Calculations on TaWCSi (P$\bar{1}$, #2) (biaxially strained by +1.2% in the ordered crystal's own (001) plane) with GGA-PBEsol yield a unit cell dimension a of 3.124 angstrom, a b of 5.845 angstrom and a length of lattice vector c of 6.256 angstrom.
Calculations on a slab model of the (100) surface of RbC$_{2}$N$_{3}$ (approximately 9 Å thick) with DFT-LDA yield an electron affinity of 2.2 eV.
With r²SCAN, we obtain for a lead substitutional on aluminum ($\mathrm{Pb_{Al}}$) in Mo$_{3}$AlC$_{2}$ MAX phase (25% Pb substitution) a unit cell dimension a of 3.083 angstrom, a length of lattice vector c of 18.61 angstrom, an average nearest-neighbor distance at the 12-coordinate dopant site of 3.082 angstrom and a relative change in mean atomic volume of 2.777 %.
Calculations on HfGeSi2O8 (C222) with SevenNet-l3i5 (machine-learned potential) yield a formation energy per atom of -2.4 eV/atom.
Calculations on neutral antimony on the iron site ($\mathrm{Sb_{Fe}}$) in SbFeO$_{3}$ (R3m, #160) (periodic cell with 30 atoms) with GGA-PBE (remark: doubtful: the result may have an error that comes from the set-up or the analysis) yield a mean radial displacement of the defect's first coordination shell (positive outward) of -0.029 angstrom.
With r²SCAN, we obtain for a neutral vacancy on the sulfur sublattice ($\mathrm{V_{S}}$) (next to 1 Li and 3 Zr) in LiCuZr$_{4}$S$_{8}$ (I$\bar{4}$m2, #119) (periodic cell with 28 atoms) (remark: doubtful: the average over energy may be far from the value at the Fermi level itself, and can even change the other way) a mean density of states in a window of roughly ±0.4 eV centred on E$_{F}$ of 0.424 states/eV per atom.
With DFT-LDA, we obtain for a Zn$_{2}$SSe(11$\bar{2}$0) slab (R3m, #160) (d$_{slab}$ = 5.9 Å) a surface energy γ of 0.7 J m-2.
Calculations on a neutral Na vacancy (site 1 of 2) in Na2BiNbO6 (R3) (30-atom cell) with GGA-PBEsol (remark: doubtful: the moment doesn't fit the electron count, so bands are partly filled on this k-mesh) yield a net magnetic moment of the simulation cell (spin only) of 0.675 μB and a maximum atom-resolved spin moment of 0.070 μB.
With r2SCAN+rVV10, we obtain for an alpha-gallium sesquioxide(0001) slab (d$_{slab}$ = 6.7 Å) an E$_{vac}$ − E$_{VBM}$ of 7.3 eV.
Calculations on Al$_{2}$InGa$_{9}$N$_{12}$ (Cm, #8) with SevenNet-0 (machine-learned potential) yield a volume of 12 Å³ per atom.
Calculations on CoNiB (Ima2, #46) with PET-OMat-S (machine-learned potential) yield a shear modulus (VRH average) of 104.7 GPa, an isotropic Young's modulus in the Voigt–Reuss–Hill (VRH) scheme of 276.5 GPa, a Poisson's ratio ν$_{H}$ in the Hill approximation of 0.320, a polycrystalline longitudinal sound velocity of 6.956 km/s, a shear sound speed (polycrystalline) of 3.576 km/s and a θ$_{D}$ from the mean sound velocity of 580.1 K.
Calculations on silver hydrogen difluoride (AgHF$_{2}$) (R$\bar{3}$m, #166) with GGA-PBEsol yield a unit cell dimension a of 3.716 angstrom and a length of lattice vector c of 13.93 angstrom.
With GGA-PBE, we obtain for Sn2GeSTe2 (P3m1) a calculated largest spacing between adjacent energy levels near the Fermi level of 0.413 eV and a calculated ε(lowest unoccupied) − ε(highest occupied) of 0.413 eV.
Calculations on Bi$_{2}$Sb$_{4}$Se$_{6}$Te$_{3}$ (C2/m, #12) with r2SCAN+D3(BJ) yield a volume of 29 Å³ per atom.
Calculations on silicon(IV) oxide (SiO$_{2}$) (R32, #155) with non-SCC DFTB (tight binding) yield a volume of 15 Å³ per atom. Experimentally, SiO2 (P3221) has a volume of 13.03 Å³/atom (diffraction).
With r2SCAN+rVV10, we obtain for the (100) surface plane of thorium diantimonide (ThSb$_{2}$) (P4/nmm, #129) (d$_{slab}$ = 10.9 Å) a work function of 4.2 eV.
Calculations on a Ti$_{2}$NbN$_{3}$(001) slab (I4/mmm, #139) (d$_{slab}$ = 6.4 Å) with GGA-PBEsol yield an average nearest-neighbor distance of 2.075 angstrom, a vertical distance between the film's topmost and bottommost nuclei of 4.470 angstrom and a shortest nearest-neighbor distance of 2.003 angstrom.
With PBE+D3(BJ), we obtain for Zn₂AsBr (R3m, no. 160) a volume of 25 Å³ per atom.
Calculations on an aluminum substitutional on cadmium ($\mathrm{Al_{Cd}}$) in CdHgSe$_{2}$ (P3m1, #156) (on 1 of 9 sublattice sites) with GGA-PBE (remark: doubtful: it includes the strain energy of another functional's geometry) yield a substitutional energy of 0.0 eV.
With GGA-PBEsol, we obtain for a neutral vacancy on the molybdenum sublattice ($\mathrm{V_{Mo}}$) in Nb$_{3}$MoN$_{4}$ (Pmm2, #25) (periodic cell with 32 atoms) a mean radial displacement of the defect's first coordination shell (positive outward) of 0.100 angstrom and a maximum displacement of a host atom from its unrelaxed position of 0.124 angstrom.
With HSE03, we obtain for Ti$_{2}$CO$_{6}$ (C222, #21) a calculated bandgap of 4.4 eV.
With PET-OMAD-S (machine-learned potential), we obtain for zirconium(III) nitride (ZrN) (P6$_{3}$/mmc, #194) a volume of 12 Å³ per atom. In the lab, ZrN (Fm-3m) shows a volume of 11.99 Å³/atom (diffraction).
Calculations on Au$_{2}$In$_{3}$Sn (R3m, #160) with GGA-PBEsol yield a mean density of states in a window of roughly ±0.2 eV centred on E$_{F}$ of 0.358 states/eV per atom.
With PBE+D3(BJ), we obtain for beta-indium(II) selenide a calculated bandgap of 0.3 eV. Experiment gives it a band gap of 1.34 eV (12 K, photoluminescence).
Calculations on a gallium substitutional on silicon ($\mathrm{Ga_{Si}}$) (site 2 of 2) in V$_{3}$MoCo$_{4}$Si$_{4}$ (P$\bar{4}$3m, #215) (25% Ga substitution) with GGA-PBE yield a mean density of states in a window of roughly ±0.4 eV centred on E$_{F}$ of 0.089 states/eV per atom.
Calculations on NaLi$_{3}$Nb$_{4}$O$_{12}$ (C2, #5) with GGA-PBEsol (remark: doubtful: the cell and its end members may not have kept one structure) yield a ΔH$_{mix}$ relative to LiNbO$_{3}$ (C2/c) and NaNbO$_{3}$ (C2/c) of -10.98 meV atom⁻¹.
Calculations on the (11-20) surface of ferroelectric LiNbO3 (R3c) (10.3 Å film) with AM05 yield an E$_{vac}$ − E$_{VBM}$ of 6.8 eV.
With SevenNet-l3i5 (machine-learned potential), we obtain for an InGa$_{2}$As$_{3}$(010) slab (Imm2, #44) (d$_{slab}$ = 18.7 Å) a surface energy γ of 0.5 J m-2.
Calculations on a Be$_{3}$HgS$_{2}$Se$_{2}$(11$\bar{2}$0) slab (R3m, #160) (d$_{slab}$ = 7.3 Å) with GGA-PBEsol yield an electron affinity of 3.8 eV.
With rev-vdW-DF2, we obtain for a neutral W vacancy in NbWSTe3 (P3m1) (24-atom cell) a mean density of states in a window of roughly ±0.4 eV centred on E$_{F}$ of 0.819 states/eV per atom.
Calculations on a RbKCu$_{2}$O$_{4}$(010) slab (Amm2, #38) (d$_{slab}$ = 11.7 Å) with GGA-PBEsol yield an E$_{vac}$ − E$_{VBM}$ of 3.7 eV.
Calculations on Mg$_{2}$Cd$_{2}$Zn$_{3}$HgTe$_{8}$ (Cm, #8) with r²SCAN yield a formation energy per atom of -0.6 eV/atom.